First-principles data

Compound; System; experiment; Theory; Work function Φ [eV]
tetragonal FeSi2(110) surface; 11.4 Å film; FeSi2 (Cmce): work function 4.7 eV (film, ultraviolet photoelectron spectroscopy); DFT (PBEsol); 4.94